Q: What does BEEF-vdW give for BaAu2SnO2Se2 (space group C2)?
A: The electron effective mass is 0.52 m_e.

Q: What does PBEsol give for Pt2CuIn (space group I4/mmm)?
A: The lowest optical phonon at the zone centre (negative if imaginary) is 98.43 cm⁻¹, the resistivity from phonons at 300 K (in the basal plane) is 4.439 μΩ cm, the resistivity from phonons at 300 K (along c) is 2.612 μΩ cm, the electron-phonon coupling constant λ is 0.146 and the electrons' mean free path at 300 K is 30.16 nm.

Q: What does LDA give for CaSnPbTe3 (space group Imm2) (remark: doubtful)?
A: The mean electronic relative permittivity is 19.00 and the long-wavelength refractive index (mean over directions) is 4.359.

Task: estimate the r²SCAN result for La2ZrTiGe2 (space group Immm).
Answer: lowest optical phonon at the zone centre (negative if imaginary) 65.89 cm⁻¹

Q: What does DD-RSH-CAM give for ZnAsSe2S (space group P-1) (using the ZnPSe2S cell parameters)?
A: The calculated smallest direct gap is 2.182 eV.

Task: estimate the LDA result for K2LiAgThO4 (space group Cm) (remark: doubtful: it includes the strain energy of another functional's geometry).
Answer: formation energy -2.3 eV/atom

Q: What does r²SCAN give for Au4In2Sn3BiSb2 (space group I-42m)?
A: The formation energy is 0.0 eV/atom.

Task: estimate the r2SCAN+D3(BJ) result for spinel hafnium(IV) nitride.
Answer: formation energy -1.9 eV/atom

Task: estimate the PET-MAD-S 1.6 (machine-learned potential) result for anatase titanium dioxide (space group I41/amd) (ε_biax = +2% in the (100) plane).
Answer: volume 12 Å³/atom
As measured, unstrained TiO2 (I41/amd) has a volume of 11.35 Å³/atom (298 K, diffraction).

Task: estimate the LAK result for Si4C3Ge (space group Pmm2) (at a pressure of 6 GPa).
Answer: volume 12 Å³/atom

Task: estimate the WC result for Co4HfZrGe4 (space group Cmmm).
Answer: density of states within about 0.4 eV of the Fermi level 0.692 states/eV per atom

Q: What does mBEEF give for La3Pb2Ga (space group P-3m1)?
A: The calculated band gap is 0.0 eV.

Q: What does PBEsol give for Ba2CrTaSO5 (space group I4mm) (remark: not the ground state)?
A: The volume is 14 Å³/atom.

Q: What does HSE06 give for Nb2W5 (space group R-3m) (remark: without LO-TO splitting)?
A: The highest zone-center phonon is 250 cm-1.

Q: What does r2SCAN+SOC give for Rb2LiBi (space group Cmcm)?
A: The volume is 42 Å³/atom.

Task: estimate the TASK result for AgGa2S3I (space group Cm) (remark: doubtful).
Answer: hole mass (harmonic mean over directions) 1.193 m_e

Q: What does HSE06+D3(BJ) give for niobium disulfide (space group R-3m) (ε_biax = -1.5% in the (0001) plane) (remark: without LO-TO splitting)?
A: The highest zone-center phonon is 447 cm-1.
Experiment gives unstrained NbS2 (3-layer polytype, R3m) a highest zone-centre phonon of 450 cm⁻¹ (Raman spectroscopy).

Q: What does HSE06 give for MgHg2Zn3Te6 (space group P3m1) (-1.2% [0001] uniaxial strain)?
A: The lattice constant a is 4.487 Å, the lattice constant c is 21.83 Å, the density is 6.053 g/cm³, the mean distance to the nearest neighbour is 2.707 Å, the shortest distance from Hg to its first shell of neighbours is 2.794 Å and the longest distance from Hg to its first shell of neighbours is 2.810 Å.

Q: What does PBEsol give for scandium aluminate (space group R3c) (remark: doubtful)?
A: The electron effective mass is 2.67 m_e.

Q: What does PBEsol give for Al5Ga (space group Cmmm)?
A: The volume is 16 Å³/atom.

Task: estimate the MACE-MPA-0 (machine-learned potential) result for MgPd5As (space group P4/mmm) (remark: without LO-TO splitting).
Answer: highest zone-center phonon 222 cm-1

Q: What does HSE06 give for Hf2Zr2Co4ZnCd (space group C2)?
A: The volume is 16 Å³/atom.

Task: estimate the PET-OMat-S (machine-learned potential) result for HgZnSn2Sb4 (space group I-4) (at a pressure of 4.5 GPa).
Answer: volume 31 Å³/atom

Task: estimate the HSE06 result for ThSeF2 (space group Pmmn).
Answer: calculated band gap 3.3 eV

Task: estimate the r²SCAN result for Be2Zn3S4Se (space group I-4m2) (+2.4% shear strain between [100] and [001]) (remark: without LO-TO splitting).
Answer: highest zone-center phonon 594 cm-1

Q: What does HSE06 give for Pd2Te2SeS (space group Pm) (remark: doubtful: it includes the strain energy of another functional's geometry)?
A: The formation energy is -0.3 eV/atom.

Q: What does HSE06 give for CuGaCl4 (space group I-4) (ε_biax = +2% in the (001) plane)?
A: The calculated band gap is 3.9 eV.

Task: estimate the SG4 result for BaAsF (space group Cmcm) (ε_biax = +1% in the (001) plane).
Answer: energy relative to the unstrained cell 1.130 meV/atom and mean in-plane stress, positive in tension 0.986 GPa

Task: estimate the r²SCAN result for Sn7C (space group Pm) (+5.4% shear strain between [001] and [010]) (remark: without LO-TO splitting).
Answer: highest zone-center phonon 523 cm-1

Task: estimate the HSE06 result for tricalcium tungstate (space group C2/m) (+3% strain along [100], no Poisson relaxation).
Answer: calculated band gap 4.5 eV
As measured, unstrained Ca3WO6 (P21/c) has a band gap of 3.6 eV (powder, diffuse reflectance).

Q: What does PET-OMAD-S (machine-learned potential) give for BaPbSSe (space group R3m)?
A: The volume is 30 Å³/atom.

Q: What does r2SCAN+D3(BJ)-ATM give for hexagonal delafossite ScCuO2?
A: The static dielectric constant is 12.